HSE06 gives a (110) film of MnCoPtGa (about 8 Å thick, with Ir for the outermost Co) a calculated band gap of 0.00 eV.
rev-vdW-DF2 predicts that a NbV6Mo2(100) slab (C2/m) (9.1 Å film) has a calculated band gap of 0.00 eV.
HSE06 gives a BaBi2O6(010) slab (Fddd) (8.1 Å film) a calculated band gap of 2.89 eV. Measurements on bulk BaBi2O6 (P-31m) find an optical gap of 1.93 eV (diffuse reflectance).
HSE06 gives a Ga2Al2N3P(11-20) slab (R3m) (8.2 Å film) a calculated band gap of 1.47 eV.
HSEsol gives the (10-10) surface of BaCu2Al (P63/mmc) (7.4 Å film) a calculated band gap of 0.00 eV.
HSE06 gives BaSrAl4S4Se4 (C222) a calculated band gap of 4.41 eV.
LDA gives a MgPb2Sn2S5(11-20) slab (R3m) (8.0 Å film) a calculated band gap of 1.36 eV.
HISS+SOC predicts that a ScIrO4(001) slab (P2_1/c) (10.6 Å film) (remark: doubtful) has a calculated band gap of 1.09 eV.
rVV10 gives a two-dimensional structure of In2S3 (Cm) (2 layers) a calculated band gap of 1.21 eV. Experimentally, bulk In2S3 (beta, tetragonal, I41/amd) has a band gap of 2.0 eV (single crystal, optical absorption).
vdW-DF3-opt2 predicts that a CaZn4Al2(101) slab (I4/mmm) (8.2 Å film) has a calculated band gap of 0.00 eV.
BEEF-vdW predicts that LiAgSc2Se4 (I-4) has a calculated band gap of 1.96 eV.
r²SCAN+rVV10 predicts that Sc2Mn3ZnCd3 (Cm) has a calculated band gap of 0.00 eV.
HSEsol gives the (001) surface of Ti4NiAl7 (Immm) (6.0 Å film) a calculated band gap of 0.00 eV.
PBEsol gives a Fe2Ge(110) slab (I4/mmm) (10.8 Å film) a calculated band gap of 0.00 eV.
HSE12s gives MgAg2Cu (Fm-3m) a calculated band gap of 0.00 eV.
HISS gives a Sc3Rh2In3(10-10) slab (P-62m) (12.8 Å film) a calculated band gap of 0.00 eV.
MS-B86bl gives GaSiO3 (P-31m) a calculated band gap of 4.24 eV.
HSE03 predicts that a GaAl2BP4(11-20) slab (P3m1) (9.2 Å film) has a calculated band gap of 1.65 eV.
HSE12s+SOC predicts that Sr2CaTcO6 (I4/m) has a calculated band gap of 0.00 eV.
r2SCAN gives a TiAu2(101) slab (I4/mmm) (9.5 Å film) a calculated band gap of 0.00 eV.
HSE06 predicts that Rb4Mg4Bi3As (I4mm) has a calculated band gap of 0.98 eV.
r2SCAN predicts that Na2CN2 (C2/m) has a calculated band gap of 3.75 eV.
vdW-DF2 gives CdHg3Se4 (Pmn21) a calculated band gap of 0.00 eV.
HSE06 predicts that a CsClF2(100) slab (C2/m) (12.5 Å film) has a calculated band gap of 5.74 eV.
r²SCAN+D3(BJ) gives the (10-10) surface of Ca3CuIn3Si2 (P-62m) (12.5 Å film) a calculated band gap of 0.00 eV.
PBEsol gives Y2CrFe3Co2C2 (Fmmm) a calculated band gap of 0.00 eV.
HSE06 predicts that BaPt4Al4 (I4/m) has a calculated band gap of 0.00 eV.
HSE06 predicts that RuIr3 (P63/mmc) has a calculated band gap of 0.00 eV.
r2SCAN gives a (100) film of Rb2AuCuTe2 (about 8 Å thick (on the ordered crystal's own axes), with Tl for the outermost Rb) a calculated band gap of 0.64 eV.
HSE06 predicts that a MgZr2Ir3(110) slab (P4/mmm) (9.3 Å film) has a calculated band gap of 0.00 eV.
mBEEF predicts that Mg4YPt5 (P4/mmm) has a calculated band gap of 0.00 eV.
r2SCAN predicts that the (100) surface of SrLa4Te5 (I4/mmm) (4.5 Å film) has a calculated band gap of 0.00 eV.